compound  space group  case  functional  remark  result  experiment
cubic CdS  F-43m  +3% biaxial strain in the (001) plane  PBE0  -  calculated direct band gap 2.304 eV  unstrained CdS (sphalerite, F-43m): band gap 2.4 eV
2H-WSe₂  -  -3.6% biaxial strain in the (0001) plane  PBE0@PBE  -  calculated direct band gap 2.758 eV  unstrained WSe2 (P63/mmc): smallest direct gap 1.62 eV (300 K, piezoreflectance)
GaAl₂AsSb₂  Imm2  -  PET-OMat-S (machine-learned potential)  -  bulk modulus 51 GPa  -
K2Be2AsBi  P-6m2  -  HSE06@PBE  -  calculated E_g 0.85 eV  -
Co₂TiWO₈  Amm2  on the lattice of Co2ZrWO8  PBEsol  -  largest local magnetic moment (spin contribution) 2.849 μB  -
YSi₂TaO₈  I-4m2  -  PBE  -  m_e* 2.03 mₑ  -
ZnSnO3  C2/m  +2% uniaxial strain along [010]  PET-OMat-S (machine-learned potential)  -  strain energy 3.184 meV atom⁻¹; uniaxial stress (tension positive) 3.977 GPa  -
In₄Al₃P₃As₄  R3m  +0.5% biaxial strain in the (0001) plane  GFN1-xTB (tight binding)  -  strain energy 0.410 meV atom⁻¹; average of the two in-plane principal stresses (tension taken as positive) 0.526 GPa  -
Sn₄Cd₂Se₃Te₃  P2/m  at 4 GPa  optB88-vdW  -  calculated E_g 0.00 eV  -
Cs₂CdS₂O₆  R-3m  at 1.5 GPa  PBE  -  average volume per atom 18.1 Å³/atom  -
TiCo2Pd  P4mm  -  MACE-MPA-0 (machine-learned potential)  without LO-TO splitting  top zone-centre optical mode 224 cm⁻¹  -
HfSiC₂  Pm  -  PBE  -  reciprocal of the direction-averaged inverse hole effective mass 0.498 mₑ  -
Bi₂SeTe₂  -  2D sheet  PBE  without LO-TO splitting  top zone-centre optical mode 154 cm⁻¹  -
In₅GaAl₂N₈  Cm  -3.6% biaxial strain in the (001) plane, other dimensions held  PBEsol  -  reciprocal of the direction-averaged inverse hole effective mass 0.345 mₑ; strain energy 41.63 meV atom⁻¹; average of the two in-plane principal stresses (tension taken as positive) -14.40 GPa  -
Li₄AgI₅  R-3m  -  PET-MAD-S 1.6 (machine-learned potential)  -  bulk modulus 24 GPa  -
TiTaRu2  P4/mmm  on the lattice of TiWRu2  r²SCAN+SOC  -  density of states N(E) averaged over approximately E_F ± 0.2 eV 0.729 states/eV per atom; mean carrier speed at the Fermi energy 4.252 10⁵ m/s  -
InAl₇N₈  Pm  -  GLLB-SC  -  calculated direct band gap 4.591 eV  -
K₂TaNbO₆  Amm2  +1.5% biaxial strain in the (001) plane  GW (G0W0 from PBE)  -  calculated direct band gap 2.811 eV  -
Ta₂MoVC₄  R-3m  +1.5% biaxial strain in the (0001) plane  PBEsol  -  unit cell dimension a 3.131 Å; lattice constant c 29.54 Å; ρ_calc 11.06 g/cm^3; mean NN distance 2.176 Å; shortest C–neighbor distance in the first coordination shell 2.144 Å; longest C bond length in the first coordination shell 2.215 Å  -
CuPt-ordered InGaP₂  R3m  -  PBEsol  -  calculated E_g 0.45 eV  band gap 1.85 eV (CuPt-ordered, 298 K, ordered alloy, smallest gap observed)
Li3AlGa2S3Se3  Cm  -  HSE06  -  calculated E_g 1.61 eV  -
CaTiO₃  R-3  -  PBE  -  average volume per atom 12.4 Å³/atom  CaTiO3 (Pnma): volume 11.18 Å³/atom (298 K, diffraction)
AgMn6VO12  R-3  -  PBE+U  -  average volume per atom 10.6 Å³/atom  -
Bi₃Sb  Pm  -  PBEsol  -  modulus of rigidity (Hill average) 17.29 GPa; Young's modulus (Voigt–Reuss–Hill average) 45.34 GPa; ν_VRH 0.311; isotropic aggregate V_P 2.606 km/s; S-wave velocity of the polycrystalline material 1.365 km/s; θ_D^el 141.0 K  -